When LaBa3Ru2O9 (P63/mmc) is measured, the ordered moment is 1.4 μB (6-layer polytype, for Ru, 1.6 K, neutron powder diffraction). HSE06 predicts that hexagonal perovskite LaBa₃Ru₂O₉ has a largest atomic spin magnetic moment of 1.454 μB. PBE+U predicts that FeCrVO₆ (space group P4₂nm, no. 102) has a largest atomic spin magnetic moment of 4.270 μB.